First-principles data

[PBEsol] monoclinic Li₂Ga₂Se₃S in Cm, #8, (010) facet, 7.9 Å thick: VBM depth below vacuum = 5.65 eV
[PBE+D4] trigonal In₂GaAs₂Sb in P3m1, #156, (11-20) facet, 8.6 Å thick: E_vac − E_CBM = 3.91 eV
[PBEsol+D3(BJ)] Ge₂S₃Se, Te at the S position (site 2 of 3) in a sheet, 1 out of 18 (remark: doubtful): E_vac − E_CBM = 5.86 eV
[RPBE] SnCu, film with its surfaces parallel to the (10-10) planes, approx. thickness 7 Å, Au instead of the outermost Sn: DOS within ~0.2 eV of EF = 0.448 states/eV per atom
[r2SCAN] tetragonal Mg₃ZnO₄ in P4/mmm, #123, (110) facet, 10.6 Å thick: E_vac − E_CBM = 1.88 eV
[PBEsol] wurtzite CdS, neutral Cd vacancy, S-rich case, periodic cell with 36 atoms: defect formation enthalpy ΔHf = 2.75 eV
[PBEsol] cubic EuO in Fm-3m, #225: volume per atom = 15.3 Å^3/atom [observed: volume = 17.01 Å³/atom (diffraction)]
[PET-OMat-S (machine-learned potential)] monoclinic Ge₂Sb₂SeTe₄ in Cm, #8: volume per atom = 31.6 Å^3/atom
[PBE] monoclinic CuGaSeTe in Cc, #9, (010) facet, 4.2 Å thick: calculated energy band gap = 1.48 eV [observed: CuGaSeTe (I-42d): band gap = 1.4 eV (film, optical transmittance and reflectance)]
[PBE] pyrite-type PdSe₂, (010) facet, 6.3 Å thick: vacuum work function = 4.99 eV [observed: PdSe2 (puckered pentagonal layered, Pbca): work function = 4.88 eV (film, 20 layers, Kelvin probe force microscopy)]
[LDA] costibite (CoSbS), (100) facet, 9.0 Å thick (remark: doubtful: it includes the strain energy of another functional's geometry): γ_surf = 1.38 J m⁻²
[revPBE+D3(BJ)] monoclinic AlInGa₂P₃As in Pm, #6: volume per atom = 21.7 Å^3/atom
[r2SCAN] tetragonal Zn₄Se₂TeS in I-42m, #121, neutral Se-on-S antisite defect, 32 atoms per supercell: average outward breathing displacement of the defect's nearest neighbours = 0.087 Å, maximum change in position of a host atom = 0.088 Å
[MACE-MPA-0 (machine-learned potential)] trigonal Ge₃Br₂I₄ in P-3m1, #164, neutral Ge vacancy (next to 6 Br), 36-atom supercell, referenced to the pure elements (remark: doubtful: it includes the strain energy of another functional's geometry): defect formation enthalpy ΔHf = 1.42 eV
[GLLB-SC] monoclinic Sn₂PbMg₃Se₆ in C2/m, #12: calculated energy band gap = 1.18 eV
[SevenNet-0+D3(BJ) (machine-learned potential)] monoclinic Sc₃Zn₂InO₈ in Cm, #8, neutral Sc vacancy (site 1 of 3), 28-atom supercell, referenced to the pure elements: defect formation enthalpy ΔHf = 12.54 eV